Simulation summary

r2SCAN+rVV10 run on Pd13S2 (space group P-1) finished: modulus of rigidity = 24 GPa, Young's modulus of elasticity = 68 GPa
derived from HSE06, and from the study of doping limits (r2SCAN, against HSE06's band edges) run on CuZn2AlS4 (space group I-4) finished: Fermi energy range ΔEF between the two doping limits = 1.45 eV
the study of a defect (r2SCAN+rVV10, against HSE06's band edges) run on TiGeTe6 (space group C2/m), Ni in an interstitial position (Ni_i) finished: formation energy of the defect with the Fermi level at mid-gap, under growth conditions that favour it = 0.80 eV, formation energy of the interstitial with the Fermi level at midgap, referenced to the pure element = 0.14 eV
r2SCAN run on LaCu2Sn2 (space group P4/nmm), (112) facet finished: surface formation energy = 0.97 J/m2
r2SCAN+U run on Sr8Y3Cu8MnNb4O32 (space group P1) (remark: the magnetic order is undecided) finished: net magnetization = 0.07 μ_B/atom
r2SCAN+rVV10 run on Sn2Se3 (space group P-3m1) finished: net magnetization = 0.00 μ_B/atom
HSE06 run on Gd4O4Se3 (space group Amm2) finished: calculated VBM–CBM gap = 2.06 eV; vs expt.: Gd4O4Se3 (C2/m): band gap 1.46 eV (powder, diffuse reflectance)
DD-r2SCANH with spin-orbit coupling run on TiAs2O7 (space group C2/c) finished: DD-r²SCANH direct–fundamental gap difference Eg,dir − Eg = 0.22 eV
r2SCAN+rVV10 run on Zn3O(SO4)2 (space group P2_1/m), (101) facet finished: surface formation energy = 0.72 J/m2
HSE06 run on iseite (Mn2Mo3O8) finished: calculated VBM–CBM gap = 2.41 eV
r2SCAN+U run on Ni-diopside (CaNiSi2O6) finished: net magnetization = 0.00 μ_B/atom
r2SCAN run on Ta5Ni (space group C2/m), (001) facet finished: r2SCAN-calculated energy of nondissociative adsorption of CH4 = -0.16 eV
r2SCAN+rVV10 run on Nd4Sb3 (space group I-43d) (remark: 4f moments left out) finished: net magnetization = 0.00 μ_B/atom
r2SCAN run on Sr2IrSi (space group R3m) finished: ΔEf = -0.62 eV atom⁻¹
r2SCAN run on Cu2CdSnSe2S2 (space group C2) finished: atomic volume = 22.8 A^3/atom
r2SCAN run on Hg2WO4 (space group C2/c), (13-1) facet finished: surface formation energy = 0.34 J/m2
r2SCAN run on Pt3Sn2Sb4 (space group Pm) finished: bulk modulus K = 108 GPa
r2SCAN run on RaSn3O4 (space group P-62c) finished: modulus of rigidity = 22 GPa, Young's modulus of elasticity = 55 GPa
r2SCAN+rVV10 run on InGaSnO5 (space group P2/m) finished: modulus of rigidity = 64 GPa, Young's modulus of elasticity = 169 GPa
r2SCAN run on Nb3SnH (space group Ama2) finished: modulus of rigidity = 84 GPa, Young's modulus of elasticity = 218 GPa
r2SCAN run on CoCN2 (space group P6_3/mmc), As in an interstitial position (As_i) finished: single-atom arsenic binding energy in the host = -4.38 eV, volume change on inserting one As atom = 19.7 Å³, net cell magnetic moment change ΔM for one added As atom = 1 μ_B
r2SCAN run on V7Si (space group I4/mmm) (remark: 30% if the elements aren't told apart) finished: largest {hkl} Wulff area fraction = 16 %
HSEsol run on HgCd16Zn7Se16S8 (space group Pm) finished: atomic volume = 25.0 A^3/atom
r2SCAN run on Ni3PdSn4 (space group P2_1/m), (001) facet (remark: on (001), O next to Sn, H to Ni and Pd) finished: dissociation barrier of adsorbed H2O (r2SCAN) = 0.77 eV, r²SCAN barrier height Eb for dissociative chemisorption of gaseous H2O = 0.46 eV, E_ads(dissociated H2O, adjacent fragments, r2SCAN) = -0.55 eV, r2SCAN transition-state energy for H2O dissociation = 0.461 eV